Q: What does optB88-vdW give for tetragonal Ni₂SnIn (P4/mmm)?
A: The calculated energy gap is 0.00 eV.

Task: estimate the rMS-RPBEl result for tetragonal Mg₅Se₂Te₃ (I-4m2).
Answer: calculated energy gap 2.70 eV

Task: estimate the HSE06 hybrid DFT result for orthorhombic SrSnO₃ (strontium stannate) (Imma).
Answer: calculated energy gap 3.49 eV
Experiment gives SrSnO3 (perovskite, Pnma) an optical gap of 4.06 eV.

Task: estimate the HSEsol result for Mg4HgSe2Te3 (Imm2).
Answer: calculated energy gap 1.95 eV

Task: estimate the TM result for tetragonal BaMnGe (P4/nmm) ((100)-plane biaxial strain: -3%).
Answer: calculated energy gap 0.00 eV

Q: What does HSE06 hybrid DFT give for orthorhombic B₄PAs₂Sb (Pmm2)?
A: The calculated energy gap is 1.26 eV.

Q: What does HSE06 hybrid DFT give for orthorhombic Cd₂Zn₃S₂Se₃ (Imm2) (-2.25% strain applied along the [010] axis)?
A: The calculated energy gap is 2.05 eV.

Q: What does DFT (PBEsol) give for rhombohedral NaLi₂BiBr₆ (R-3) ((0001)-plane biaxial strain: +1.5%)?
A: The calculated energy gap is 3.27 eV.

Q: What does HSE06 hybrid DFT give for orthorhombic GaAl₄N₅ (Imm2) (+0.5% strain applied along the [100] axis)?
A: The calculated energy gap is 4.43 eV.

Q: What does PBEsol+DMFT give for orthorhombic Ti₂Co₂Ag (Immm)?
A: The calculated energy gap is 0.00 eV.

Task: estimate the vdW-DF result for tetragonal CaLaTi₄Ir₆ (I4/mmm).
Answer: calculated energy gap 0.00 eV

Task: estimate the GW (G₀W₀@r²SCAN) result for monoclinic Ca₂ZrTiN₄ (P2/m) (at a pressure of 4 GPa).
Answer: calculated energy gap 0.92 eV

Task: estimate the HISS result for tetragonal CdHgS₂ (P-4m2) (4/4 SL).
Answer: calculated energy gap 1.40 eV

Q: What does HSE06 hybrid DFT give for monoclinic BaSrBi₁₀ (C2/m) (shear strain of +2.25% between the [010] and [100] directions)?
A: The calculated energy gap is 0.00 eV.

Task: estimate the r2SCAN meta-GGA result for tetragonal SrAu₂O₄ (I4₁/a) (same cell size and shape as BaAu₂O₄).
Answer: calculated energy gap 1.81 eV

Task: estimate the r2SCAN meta-GGA result for rhombohedral Ba₂SrB₂O₆ (R-3m).
Answer: calculated energy gap 4.14 eV

Task: estimate the HSE06 hybrid DFT result for tetragonal CuMg₂AlS₄ (I-42m).
Answer: calculated energy gap 3.48 eV

Q: What does HSE06 hybrid DFT give for BaCaCu2Zn2 (P-3m1) (on the lattice of BaCaAg2Zn2)?
A: The calculated energy gap is 0.00 eV.

Q: What does GLLB-SC give for tetragonal Cu₂CdTiS₄ (I-42m) (-1.5% strain applied along the [100] axis)?
A: The calculated energy gap is 1.74 eV.

Q: What does HSE06 hybrid DFT give for chalcopyrite zinc tin arsenide (at a pressure of 2 GPa)?
A: The calculated energy gap is 0.83 eV.
In the lab, ZnSnAs2 (I-42d) at ambient pressure shows a band gap of 0.7 eV.

Q: What does HSE06 hybrid DFT give for Na2HgSnSe3S (P1)?
A: The calculated energy gap is 2.09 eV.

Task: estimate the HSE06 hybrid DFT result for beta-TaNO (P2₁/c) (under biaxial strain of +1.6% in the (010) plane, other dimensions fixed).
Answer: calculated energy gap 3.13 eV
Measurements on unstrained TaNO (P21/c) find a band gap of 2.25 eV (powder, optical).

Task: estimate the r2SCAN meta-GGA result for Sb2CrO2Se3 (I4/mmm).
Answer: calculated energy gap 0.00 eV

Q: What does HSE06 hybrid DFT give for trigonal Ti₄CSb₂N (P-3m1)?
A: The calculated energy gap is 0.00 eV.

Q: What does HSE06 hybrid DFT give for rhombohedral PbCdSTe (R3m)?
A: The calculated energy gap is 1.17 eV.

Q: What does r2SCAN meta-GGA give for rhombohedral CdAl₄P₄Te (R3m)?
A: The calculated energy gap is 0.53 eV.

Task: estimate the HSE06 hybrid DFT result for tetragonal ScInN₂ (I4₁/amd) (at a pressure of 10 GPa).
Answer: calculated energy gap 2.78 eV

Task: estimate the CAM-B3LYP result for CsNaMg2P2 (P4mm).
Answer: calculated energy gap 4.49 eV

Task: estimate the HSE06 hybrid DFT result for rhombohedral Sn₃PbSi (R3m).
Answer: calculated energy gap 0.00 eV

Q: What does HSE06 hybrid DFT give for rhombohedral BiTeF (R-3m)?
A: The calculated energy gap is 0.87 eV.

Q: What does DFT-LDA give for Hf3SnO8 (Immm)?
A: The calculated energy gap is 2.59 eV.

Q: What does evGW@r²SCAN give for orthorhombic SnO₂ (tin dioxide) (Pnma)?
A: The calculated energy gap is 3.26 eV.
In experiments on SnO2 (P42/mnm), the band gap is 3.6 eV (n-type).